DFT results

According to GGA-PBE, Nb2C (space group P-3m1) (remark: without LO-TO splitting) has a top zone-centre optical mode of 605 cm⁻¹.
At the vdW-DF-cx level, ScVF6 (space group P-31m, #162) shows a density of states within about 0.2 eV of the Fermi energy of 0.845 states/eV per atom, a spin polarization near E_F of 100 % and a largest on-site spin moment of 1.785 Bohr magnetons.
According to DFT-LDA, CoNiAl2 (space group P4/mmm) (remark: without LO-TO splitting) has a top zone-centre optical mode of 399 cm⁻¹.
At the DFT-LDA level, WMoN2 (space group P3m1, #156) (-1.5% (10-10) biaxial strain) shows a density of states within about 0.2 eV of the Fermi energy of 0.334 states/eV per atom.
According to PET-OMAD-S (machine-learned potential), SrSnHf2O6 (space group P4/mmm, #123) (6 GPa) has an atomic volume of 13.3 Å³ per atom.
Experiment gives unstrained WSe2 (P63/mmc) a static permittivity of 16 (in the basal plane). At the PBE+D3(BJ) level, 2H-tungsten(IV) selenide (+3% (0001) biaxial strain) (remark: doubtful) shows a static ε_r of 13.6.
At the GGA-PBE level, GeSn4C (space group Imm2, #44) shows a density of states within about 0.2 eV of the Fermi energy of 0.317 states/eV per atom.
In experiments on SrZrO3 (orthorhombic perovskite, Pnma), the formation enthalpy is -1768 kJ/mol (powder, 298.15 K, emf third-law analysis combined with binary oxide data). At the SevenNet-l3i5+D3(BJ) (machine-learned potential) level, SrZrO3 (strontium zirconium trioxide) (space group Amm2, #38) shows an enthalpy of formation of -3.27 eV per atom.
At the PBEsol+D3(BJ) level, InGa2As3 (space group P3m1) (remark: doubtful: it includes the strain energy of another functional's geometry) shows an enthalpy of formation of -0.22 eV per atom.
When CrP (Pnma) is measured, the volume is 12.47 Å³/atom (diffraction). At the GGA-PBE level, CrP (chromium(III) phosphide) (space group I4/mmm, #139) shows an atomic volume of 14.5 Å³ per atom.
In the lab, SnO2 (P42/mnm) at ambient pressure shows a volume of 11.91 Å³/atom (diffraction). According to GGA-PBE, SnO2 (tin(IV) oxide) (space group P41212, #92) (6 GPa) has an atomic volume of 12.2 Å³ per atom.
According to HSE, xenotime-type scandium orthoarsenate has a calculated lowest direct band-gap energy E_dir of 5.649 eV.
According to DFT-LDA, Pb2TiSnO6 (space group I4/m, #87) has an a of 5.569 angstrom, a lattice parameter c of 8.013 angstrom, a theoretical density of 9.048 g cm⁻³, an average nearest-neighbor distance ⟨d_NN⟩ of 2.086 angstrom, a minimum first-shell coordination distance d_min of O of 1.944 angstrom and a first-shell O bond distance (max.) of 2.054 angstrom.
When unstrained NbC (Fm-3m) is measured, the volume is 11.16 Å³/atom (diffraction). At the PET-OMat-S (machine-learned potential) level, cubic columbium carbide (+2.25% (001) biaxial strain) shows an atomic volume of 11.8 Å³ per atom.
At the r²SCAN level, NbTi3O8 (space group Pmm2, #25) (+4.5% (100) biaxial strain) shows a density of states within about 0.4 eV of the Fermi energy of 0.522 states/eV per atom, a ΔE vs. the undeformed cell of 42.86 meV atom⁻¹ and a ⟨σ_∥⟩ (tension positive) of 8.381 GPa.
According to GGA-PBE, an ultrathin sheet of Sc4S3Se3 has an ionization potential (IP) of 6.49 eV.
According to GGA-PBEsol, PdNiSi2 (space group P21/m, #11) (+1% (001) biaxial strain) has an a of 5.375 angstrom, a length of lattice vector b of 3.450 angstrom, a lattice parameter c of 5.755 angstrom, a theoretical density of 6.887 g cm⁻³, an average nearest-neighbor distance ⟨d_NN⟩ of 2.330 angstrom and a minimum first-shell coordination distance d_min of Pd of 2.430 angstrom.
According to r²SCAN, WAl3 (space group I4/mmm) (remark: without LO-TO splitting) has a top zone-centre optical mode of 384 cm⁻¹.
At the LDA (VWN) level, MgSnO2 (space group R-3m, #166) (at the lattice parameters of MgZnO2) shows a calculated E_gap of 0.00 eV.
According to rev-vdW-DF2, Ca2GaPb (space group Amm2, #38) has a density of states within about 0.2 eV of the Fermi energy of 0.351 states/eV per atom and an average v_F of 4.277 10⁵ m/s.
According to r²SCAN, KBaI3 (space group P4/mbm) has an atomic volume of 55.0 Å³ per atom.
At the HSE06@PBE level, TlBiI4 (space group Cmmm) shows a calculated E_gap of 1.41 eV.
Experimentally, FeSb2 (Pnnm) has a formation enthalpy of -15.1 kJ/mol (298 K). According to rVV10, FeSb2 (iron diantimonide) (space group I4/mcm, #140) (remark: not the ground state; doubtful) has an enthalpy of formation of 0.26 eV per atom.
According to GGA-PBEsol, ZnS (zinc monosulfide) (space group P3m1, #156) ([0001] axis strained uniaxially by -2.4%) has an avg. transverse strain ε_T of 0.664 %.
According to GGA-PBE, ScInN2 (space group Pmm2, #25) (-1.5% (001) biaxial strain) has a calculated E_gap of 1.27 eV.
According to SevenNet-l3i5 (machine-learned potential), Ge2ZrHfO6 (space group P4/mmm, #123) has an atomic volume of 13.9 Å³ per atom.
At the PBE+U level, Ca3InNiO6 (space group R-3c) shows a total magnetic moment per atom of 0.09 Bohr magnetons per atom.
According to DFT-LDA, Ge7Se6Te (space group C2/m, #12) has a minimum optical phonon frequency ω_min at the Γ point (imaginary modes negative) of -93.60 cm⁻¹.
According to GGA-PBEsol, AuCuIn2Sn6 (space group C2, #5) has an atomic volume of 23.8 Å³ per atom.
According to PET-OMAD-S (machine-learned potential), PdPtCo2O4 (space group C2/m, #12) (-1.5% (100) biaxial strain) has an atomic volume of 9.8 Å³ per atom.
At the GGA-PBE level, Al4MgZnO8 (space group F-43m, #216) (-2% (111) biaxial strain) shows a calculated lowest direct band-gap energy E_dir of 4.445 eV.
According to GGA-PBE, ReAg (space group Pm-3m, #221) has a density of states within about 0.2 eV of the Fermi energy of 0.975 states/eV per atom and an average v_F of 4.882 10⁵ m/s.